With PBE0, we obtain for NaH<sub>2</sub>P<sub>3</sub>O<sub>6</sub>F<sub>6</sub> (No. 15) a theoretical E<sub>g</sub>^dir of 8.40 eV and a calculated density of 1.59 g/cm3.
With PBE, we obtain for CaBeF<sub>4</sub> (No. 42) a theoretical E<sub>g</sub>^dir of 7.91 eV.
Calculations on Cs<sub>2</sub>Ag<sub>2</sub>F<sub>9</sub> (No. 89) with r2SCAN yield a theoretical E<sub>g</sub>^dir of 1.13 eV.
With r²SCAN+U, we obtain for Sr3FeMoO7 (I4mm) a theoretical E<sub>g</sub>^dir of 1.06 eV.
With HSE06, we obtain for IrSI (No. 62) a theoretical E<sub>g</sub>^dir of 1.82 eV.
Calculations on Ra2SiS4 (Pnma) with r²SCANh yield a theoretical E<sub>g</sub>^dir of 3.76 eV, a theoretical E<sub>g</sub> (with SOC) of 3.75 eV, a calculated density of 4.78 g/cm3 and an energy above the convex hull of competing phases of 53 meV/atom.
Calculations on Cd<sub>2</sub>AuInTe<sub>4</sub> (No. 121) with r²SCAN+rVV10 yield a theoretical E<sub>g</sub>^dir of 0.34 eV.
Calculations on TlLuF4 (I4/mcm) with HSE06 yield a theoretical E<sub>g</sub>^dir of 4.27 eV.
With HSE06, we obtain for LiAg<sub>3</sub>HfSe<sub>4</sub> (No. 215) a theoretical E<sub>g</sub>^dir of 2.54 eV.
With HSE06, we obtain for KSbSe2 (C2/c) a theoretical E<sub>g</sub>^dir of 2.01 eV.
Calculations on Be<sub>3</sub>CoN<sub>3</sub> (No. 194) with r2SCAN yield a theoretical E<sub>g</sub>^dir of 1.63 eV.
In experiments on SiC (F-43m), the smallest direct gap is 6.0 eV (3C, 298 K). With HSE06, we obtain for 3C-SiC (F-43m) a theoretical E<sub>g</sub>^dir of 5.73 eV.
Calculations on InGaTe<sub>2</sub> (No. 160) with r2SCAN yield a theoretical E<sub>g</sub>^dir of 0.77 eV.
With HSE06, we obtain for RbHgClF<sub>2</sub> (No. 12) a theoretical E<sub>g</sub>^dir of 4.03 eV.
With HSE06, we obtain for Li2MgFeH6 (P-3m1) a theoretical E<sub>g</sub>^dir of 3.49 eV.
With PBE, we obtain for LiZrCoSn (No. 216) a theoretical E<sub>g</sub>^dir of 1.53 eV.
Experiment gives K0.5Bi0.5TiO3 (alloy, P4mm) an optical gap of 3.01 eV (ceramic, direct-gap Tauc plot, UV-visible Tauc plot). With r2SCAN, we obtain for tetragonal KBiTi<sub>2</sub>O<sub>6</sub> (No. 99) a theoretical E<sub>g</sub>^dir of 2.80 eV.
With PBE, we obtain for BeAl<sub>2</sub>C<sub>2</sub> (No. 166) a theoretical E<sub>g</sub>^dir of 1.96 eV.
Calculations on SnReF<sub>8</sub> (No. 123) with HSE06 yield a theoretical E<sub>g</sub>^dir of 2.81 eV and a calculated density of 5.64 g/cm3.
Calculations on LiTlO<sub>2</sub> (No. 156) with HSE06 yield a theoretical E<sub>g</sub>^dir of 2.25 eV.
Calculations on sulvanite-type Cu<sub>3</sub>TaS<sub>4</sub> with HSE06 yield a theoretical E<sub>g</sub>^dir of 3.43 eV.
With r²SCAN+U+rVV10, we obtain for MgFe<sub>2</sub>TeCl<sub>4</sub> (No. 5) a theoretical E<sub>g</sub>^dir of 1.24 eV.
With HSE06, we obtain for ScTaPt2Sn2 (I-42d) a theoretical E<sub>g</sub>^dir of 1.53 eV.
Experimentally, Sr2NiWO6 (I4/m) has a band gap of 3.17 eV (powder, diffuse reflectance). With r²SCAN+U, we obtain for double perovskite Sr<sub>2</sub>NiWO<sub>6</sub> (No. 87) a theoretical E<sub>g</sub>^dir of 3.52 eV.